Computed values

When rhombohedral AlB3As4 (space group R3m) (+3% [1-100] uniaxial strain) is calculated with MS1, the calculated band gap is 0.33 eV. We ran M06-2X on HfSn3S7Se (space group R3m) (-1.6% biaxial strain in the (0001) plane) and found that its calculated band gap is 3.92 eV. When orthorhombic ordered Hf0.5Ti0.5Cr2 (space group Pmma) (-1.5% [100] uniaxial strain) is calculated with r2SCAN meta-GGA, the calculated band gap is 0.00 eV. We ran HSE06 hybrid DFT on orthorhombic ZnGaSnBi3 (space group Imm2) (sheared by +4.5% between the [001] and [100] axes) and found that its calculated band gap is 0.00 eV. We ran DFT (PBEsol) on orthorhombic NbRu4Al3 (space group Cmmm) (+1.6% biaxial strain parallel to (100), zero out-of-plane strain) and found that its calculated band gap is 0.00 eV. When rhombohedral ordered Ba0.25Sr0.5Ca0.25Zr0.5Ti0.5O3 (space group R3m) is calculated with r2SCAN meta-GGA, the calculated band gap is 2.98 eV. We ran HSE06 hybrid DFT on tetragonal ordered Cs1.5Rb0.5Se (space group P-4m2) and found that its calculated band gap is 2.54 eV. We ran DFT (PBEsol) on tetragonal V4MoSi3 (space group I4/mcm) (keeping the Nb4MoSi3 lattice) and found that its calculated band gap is 0.00 eV. When rhombohedral YIn5AlN7 (space group R3m) is calculated with DFT-LDA, the calculated band gap is 0.73 eV. We ran rev-vdW-DF2 on tetragonal Bi2OS2 (space group P4/nmm) (-2.25% biaxial strain parallel to (001), zero out-of-plane strain) and found that its calculated band gap is 0.89 eV. In the lab, Bi2OS2 (P4/nmm) shows an optical gap of 0.99 eV (from a Tauc plot that assumes a direct transition, at an unstated temperature, by diffuse reflectance, on a powder). When monoclinic Mn2CoS2O4 (space group Cm) is calculated with r²SCAN+rVV10, the calculated band gap is 0.00 eV. We ran HSE06 hybrid DFT on Cr3Te2Se2 (space group C2/m) (remark: doubtful) and found that its calculated band gap is 0.45 eV. When Cs2LiNF6 (space group Fm-3m) is calculated with GW (G0W0 from PBEsol), the calculated band gap is 5.11 eV. When double perovskite strontium copper tungstate (+1.5% biaxial strain parallel to (100), zero out-of-plane strain) is calculated with optB88-vdW, the calculated band gap is 0.00 eV. We ran PBEsol+D3(BJ) on orthorhombic BaSrZnP2 (space group Cmc21) and found that its calculated band gap is 0.58 eV. When cubic Ag2HfSO6 (space group Fm-3m) (under 10 GPa pressure) is calculated with HSE06 hybrid DFT, the calculated band gap is 4.05 eV. When tetragonal Ti3Mo4 (space group I4/mmm) ((001) in-plane biaxial strain of -1.6%) is calculated with HSE06 hybrid DFT, the calculated band gap is 0.00 eV. We ran SCAN+rVV10 on ScFe2Ga4 (space group I4/mmm) (at 8 GPa) and found that its calculated band gap is 0.00 eV. We ran OFR2 on rutile-type ruthenium dioxide (sheared by +6.75% between the [100] and [001] axes) and found that its calculated band gap is 0.00 eV. When unstrained RuO2 (rutile, P42/mnm) is measured, the band gap is 0 eV (metallic, no gap). When tetragonal La2Rh4FeSb3 (space group P-4m2) is calculated with AM05, the calculated band gap is 0.00 eV. We ran HSE06 hybrid DFT on Fe3Ir8 (space group C2/m) and found that its calculated band gap is 0.00 eV. When NaCa2GaO4 (space group I-42m) is calculated with HSE12, the calculated band gap is 5.13 eV. We ran HSE06 hybrid DFT on orthorhombic Mg2CuScS4 (space group Pmm2) and found that its calculated band gap is 1.77 eV. We ran r²SCAN50 on thortveitite-type scandium pyrogermanate (under 9 GPa pressure) and found that its calculated band gap is 10.10 eV. We ran r2SCAN meta-GGA on Nb4AlC3 MAX phase and found that its calculated band gap is 0.00 eV. Experimentally, Nb4AlC3 (P63/mmc) has a band gap of 0 eV (Ti4AlN3 type, metallic, no gap). We ran M06-SX on N (space group C2221) (at 1 GPa) and found that its calculated band gap is 9.99 eV. When N2 (Pa-3) is measured, the optical gap is 8.5 eV (film, 6 K, VUV absorption). We ran DFT (PBEsol) on Al5Ga3P4As4 (space group P1) and found that its calculated band gap is 0.00 eV. We ran HSE06 hybrid DFT on CuAsSe4 (space group C2/m) (+5.4% shear strain between [100] and [010]) and found that its calculated band gap is 0.00 eV. When rhombohedral barium hexafluororhodate(IV) (space group R-3m) is calculated with vdW-DF, the calculated band gap is 0.00 eV. We ran DFT (PBEsol) on tetragonal AgPtCuAl5 (space group P4mm) (keeping the CoPtCuAl5 lattice) and found that its calculated band gap is 0.00 eV. When C3H12InN (space group R3m) is calculated with CAM-B3LYP, the calculated band gap is 8.63 eV. When rhombohedral LuAlH6 (space group R-3m) (under 4 GPa pressure) is calculated with r2SCAN meta-GGA, the calculated band gap is 2.59 eV.